- CsSrP (P4/nmm): r²SCAN+rVV10 volume 38.1 Å³ per atom
- NaRa₂IO₆ (Fm3̄m): HSE volume 15.3 Å³ per atom
- CsCl-type caesium hydride (Pm3̄m): r²SCAN volume 27.8 Å³ per atom [observed: CsH (Fm-3m): volume 32.40 Å³/atom (diffraction)]
- Hf2ZrO6 (P42/mnm): GGA-PBE volume 12.9 Å³ per atom
- MoFeB2 (Pnma): r²SCAN volume 9.3 Å³ per atom
- PdSe₂Br₆ (P1̄): optB86b-vdW volume 30.3 Å³ per atom
- Th₆GeSi₂ (I4/mcm): r²SCAN volume 27.5 Å³ per atom
- MgZrF6 (R-3): r²SCAN volume 15.3 Å³ per atom
- Rb₂MgCdH₆ (Fm3̄m): r²SCAN volume 14.2 Å³ per atom
- HgPb₅ (P6̄2m): r²SCAN volume 30.1 Å³ per atom
- HfSeS (P3m1): DFT-LDA volume 22.0 Å³ per atom
- FeOs₂O₆ (P4₂/mnm): r²SCAN volume 10.7 Å³ per atom
- LiCuF4 (I41md): r²SCAN volume 10.1 Å³ per atom
- CrB3P5 (P3m1): r²SCAN volume 12.6 Å³ per atom
- RbNaV2O6 (P-1): r²SCAN volume 17.8 Å³ per atom
- CrIClF (Fddd): r²SCAN+U volume 25.1 Å³ per atom